Within PBEsol, Al1 Cu1 Ni1 Ti1 (#216) is found to have an elastic constant C44 of 109.0 GPa, a Poisson's ratio (Hill average) of 0.320, a longitudinal speed of sound in a polycrystal of 6.317 km/s, a transverse speed of sound in a polycrystal of 3.254 km/s and an elastic Debye temperature of 464.2 K.

Within PET-OMat-S (machine-learned potential), Hf2 In1 Mn1 (#123) is found to have an elastic constant C44 of 41.58 GPa, a Poisson's ratio (Hill average) of 0.342, a longitudinal speed of sound in a polycrystal of 3.738 km/s, a transverse speed of sound in a polycrystal of 1.833 km/s and an elastic Debye temperature of 230.1 K.

Within PET-OMat-S (machine-learned potential), Ca2Mg3Ag (P63/mmc) is found to have an elastic constant C44 of 19.60 GPa, a Poisson's ratio (Hill average) of 0.261, a longitudinal speed of sound in a polycrystal of 4.619 km/s, a transverse speed of sound in a polycrystal of 2.628 km/s and an elastic Debye temperature of 293.1 K.

Within MACE-MPA-0 (machine-learned potential), ordered Sr₀.₅Ca₀.₅O (#141) is found to have an elastic constant C44 of 64.02 GPa, a Poisson's ratio (Hill average) of 0.221, a longitudinal speed of sound in a polycrystal of 6.513 km/s, a transverse speed of sound in a polycrystal of 3.900 km/s and an elastic Debye temperature of 511.3 K.

Within MACE-MPA-0 (machine-learned potential), Ta2RuPt (I4/mmm) is found to have an elastic constant C44 of 92.20 GPa and a Poisson's ratio (Hill average) of 0.351.

Mg5AuZn2 (I4/mcm) was studied in PET-OMAD-S (machine-learned potential), where its elastic constant C44 equals 33.86 GPa and its Poisson's ratio (Hill average) equals 0.279.

Ag2 Cl4 Cu1 Li1 (#121) was studied in PET-OMAD-S (machine-learned potential), where its elastic constant C44 equals 2.53 GPa, its highest zone-centre vibration of the computed cell equals 326.9 cm⁻¹, its energy of mixing from LiAg3Cl4 and LiCu3Cl4 in the I-42m structure equals 3.033 meV/atom, its Poisson's ratio (Hill average) equals 0.459, its longitudinal speed of sound in a polycrystal equals 3.098 km/s and its transverse speed of sound in a polycrystal equals 0.849 km/s.

Bi1 In1 Te2 (#160) was studied in SevenNet-0 (machine-learned potential), where its elastic constant C44 equals 11.91 GPa, its Poisson's ratio (Hill average) equals 0.340, its longitudinal speed of sound in a polycrystal equals 2.470 km/s, its transverse speed of sound in a polycrystal equals 1.218 km/s and its elastic Debye temperature equals 123.3 K.

Within PBEsol, Mo1 Pt1 Ti1 V1 (#216) is found to have an elastic constant C44 of 89.83 GPa, a Poisson's ratio (Hill average) of 0.323, a longitudinal speed of sound in a polycrystal of 5.631 km/s, a transverse speed of sound in a polycrystal of 2.882 km/s and an elastic Debye temperature of 394.7 K.

Al1 N2 W1 (#156) was studied in PET-OMAD-S (machine-learned potential), where its elastic constant C44 equals 65.70 GPa, its Poisson's ratio (Hill average) equals 0.357, its longitudinal speed of sound in a polycrystal equals 6.231 km/s, its transverse speed of sound in a polycrystal equals 2.941 km/s and its elastic Debye temperature equals 442.2 K.

In4 Ir3 Rh1 (#139) was studied in MACE-MPA-0 (machine-learned potential) (remark: doubtful: the cell is unstable against strain in DFT), where its elastic constant C44 equals 81.75 GPa, its Poisson's ratio (Hill average) equals 0.389, its longitudinal speed of sound in a polycrystal equals 4.010 km/s, its transverse speed of sound in a polycrystal equals 1.710 km/s and its elastic Debye temperature equals 223.5 K.

Within MACE-MPA-0 (machine-learned potential), Cr1 N7 Ti4 Zr2 (#139) (remark: not the ground state) is found to have an elastic constant C44 of 79.97 GPa and a Poisson's ratio (Hill average) of 0.296.

Au1 Cu1 Pd4 Pt2 (#139) was studied in EAM (force field), where its elastic constant C44 equals 77.74 GPa, its highest zone-centre vibration of the computed cell equals 217.5 cm⁻¹, its energy of mixing from Pt2AuCu5 and Pt2AuPd5 in the I4/mmm structure equals 2.013 meV/atom, its Poisson's ratio (Hill average) equals 0.381, its longitudinal speed of sound in a polycrystal equals 4.371 km/s and its transverse speed of sound in a polycrystal equals 1.919 km/s.

Hf1 Ni1 Ru1 Si2 (#119) was studied in MACE-MPA-0 (machine-learned potential), where its elastic constant C44 equals 72.68 GPa, its Poisson's ratio (Hill average) equals 0.328, its longitudinal speed of sound in a polycrystal equals 5.720 km/s, its transverse speed of sound in a polycrystal equals 2.893 km/s and its elastic Debye temperature equals 394.7 K.

In5 N1 P4 (#160) was studied in PBEsol, where its elastic constant C44 equals 27.79 GPa, its Poisson's ratio (Hill average) equals 0.313, its Vickers hardness (empirical estimate) equals 4.664 GPa, its longitudinal speed of sound in a polycrystal equals 4.727 km/s, its transverse speed of sound in a polycrystal equals 2.468 km/s and its elastic Debye temperature equals 287.8 K.

Within MACE-MPA-0 (machine-learned potential), Cl5 Cs4 Tl1 (#79) is found to have an elastic constant C44 of 3.79 GPa, a Poisson's ratio (Hill average) of 0.301, a longitudinal speed of sound in a polycrystal of 2.333 km/s, a transverse speed of sound in a polycrystal of 1.244 km/s and an elastic Debye temperature of 118.7 K.

Within SevenNet-0 (machine-learned potential), In1 Pd4 Pt4 (#139) is found to have an elastic constant C44 of 73.94 GPa, a highest zone-centre vibration of the computed cell of 151.4 cm⁻¹, an energy of mixing from Pt8In and Pd8In in the I4/mmm structure of -19.24 meV/atom, a Poisson's ratio (Hill average) of 0.400, a longitudinal speed of sound in a polycrystal of 3.995 km/s and a transverse speed of sound in a polycrystal of 1.630 km/s.

Within PET-MAD-S 1.6 (machine-learned potential), Mo5 Ta1 W4 (#123) is found to have an elastic constant C44 of 94.80 GPa, a Poisson's ratio (Hill average) of 0.299, a longitudinal speed of sound in a polycrystal of 4.876 km/s, a transverse speed of sound in a polycrystal of 2.611 km/s and an elastic Debye temperature of 344.1 K.

geikielite (MgTiO₃) was studied in r²SCAN, where its elastic constant C44 equals 88.15 GPa, its Poisson's ratio (Hill average) equals 0.274, its longitudinal speed of sound in a polycrystal equals 8.926 km/s, its transverse speed of sound in a polycrystal equals 4.979 km/s and its elastic Debye temperature equals 760.4 K. When it is measured, the longitudinal speed of sound is 8.38 km/s (ilmenite structure, polycrystal), the transverse speed of sound is 4.49 km/s (ilmenite structure, polycrystal) and the Debye temperature is 687 K (from elastic constants, from the density and sound velocities measured by Liebermann).

Li2Mg2BiAs (P-4m2) was studied in PET-OMAD-S (machine-learned potential), where its elastic constant C44 equals 29.35 GPa and its Poisson's ratio (Hill average) equals 0.211.

Co1 O6 Sb2 (#162) was studied in PBEsol (remark: not the ground state), where its elastic constant C44 equals 52.21 GPa, its largest spin moment on one atom equals 2.612 μB, its Poisson's ratio (Hill average) equals 0.323, its longitudinal speed of sound in a polycrystal equals 5.902 km/s, its transverse speed of sound in a polycrystal equals 3.020 km/s and its elastic Debye temperature equals 446.8 K. In the lab, Co1 O6 Sb2 (P42/mnm) shows an ordered moment of 3.3 μB (powder, for Co, neutron diffraction).

Al5 Co4 Zn1 (#123) was studied in MACE-MPA-0 (machine-learned potential), where its elastic constant C44 equals 33.75 GPa, its Poisson's ratio (Hill average) equals 0.334, its longitudinal speed of sound in a polycrystal equals 5.761 km/s, its transverse speed of sound in a polycrystal equals 2.878 km/s and its elastic Debye temperature equals 416.1 K.

Ga1 Ge1 Se1 (#166) was studied in rVV10, where its elastic constant C44 equals 11.40 GPa and its Poisson's ratio (Hill average) equals 0.264.

Pd9 W1 Zn2 (#123) was studied in PET-MAD-S 1.6 (machine-learned potential), where its elastic constant C44 equals 85.90 GPa and its Poisson's ratio (Hill average) equals 0.312.

Within MACE-MPA-0 (machine-learned potential), Ga3 Ge2 La3 Pd1 (#189) is found to have an elastic constant C44 of 49.54 GPa and a Poisson's ratio (Hill average) of 0.332.

Cs2AuBr7 (I4/mmm) was studied in PET-OMAD-S+D3(BJ) (machine-learned potential), where its elastic constant C44 equals 4.42 GPa and its Poisson's ratio (Hill average) equals 0.302.

Ag1 Al1 Co1 Ti1 (#99) was studied in EAM (force field) (remark: doubtful: it relaxed to a cell whose proportions differ from the given one's by over 8%), where its elastic constant C44 equals 48.39 GPa, its Poisson's ratio (Hill average) equals 0.345, its longitudinal speed of sound in a polycrystal equals 4.974 km/s, its transverse speed of sound in a polycrystal equals 2.417 km/s and its elastic Debye temperature equals 322.6 K.

Ba1 Fe1 Si3 (#107) was studied in MACE-MPA-0 (machine-learned potential), where its elastic constant C44 equals 54.60 GPa, its Poisson's ratio (Hill average) equals 0.297, its longitudinal speed of sound in a polycrystal equals 5.940 km/s, its transverse speed of sound in a polycrystal equals 3.192 km/s and its elastic Debye temperature equals 399.9 K.

Within MACE-MPA-0 (machine-learned potential), WFePt2 (I4/mmm) is found to have an elastic constant C44 of 170.7 GPa, a Poisson's ratio (Hill average) of 0.288, a longitudinal speed of sound in a polycrystal of 5.124 km/s, a transverse speed of sound in a polycrystal of 2.797 km/s and an elastic Debye temperature of 379.9 K.

Within PBEsol, gamma′-Ni₃Al is found to have an elastic constant C44 of 146.4 GPa, a largest spin moment on one atom of 0.252 μB, a Poisson's ratio (Hill average) of 0.297, a longitudinal speed of sound in a polycrystal of 6.549 km/s, a transverse speed of sound in a polycrystal of 3.522 km/s and an elastic Debye temperature of 528.0 K. Measurements on Ni3Al (Pm-3m) find a C44 of 124 GPa (single crystal), an ordered moment of 0.075 μB (cubic Cu3Au type (L1_2), for Ni, magnetisation), a Poisson's ratio of 0.3 (L1_2) and a Debye temperature of 467 K (Cu3Au type, calorimetric, from fit over 10 to 15 K, heat capacity).

Within PET-OMat-S (machine-learned potential), InZnVF6 (P312) is found to have an elastic constant C44 of 10.33 GPa, a Poisson's ratio (Hill average) of 0.336, a longitudinal speed of sound in a polycrystal of 3.633 km/s, a transverse speed of sound in a polycrystal of 1.805 km/s and an elastic Debye temperature of 233.8 K.

NaHg2GaO4 (I-42m) was studied in PBEsol, where its elastic constant C44 equals 27.78 GPa, its Poisson's ratio (Hill average) equals 0.412, its longitudinal speed of sound in a polycrystal equals 3.607 km/s, its transverse speed of sound in a polycrystal equals 1.396 km/s and its elastic Debye temperature equals 189.8 K.